formula; space group; system; measured; method; volume per atom [Å3/atom]
rhombohedral Sb; -; -; volume = 30.14 Å³/atom (diffraction); WC; 29.8
Sn2CGe; P3m1; -; -; GGA-PBEsol; 21.7
fluorite-type NiSi2; -; +1% biaxial strain parallel to (111); unstrained NiSi2 (Fm-3m): volume = 13.17 Å³/atom (diffraction); GGA-PBE; 13.6
GaAlSb2; Pm; -1.6% uniaxial strain parallel to [010]; -; CHGNet 0.3.0 (machine-learned potential); 29.7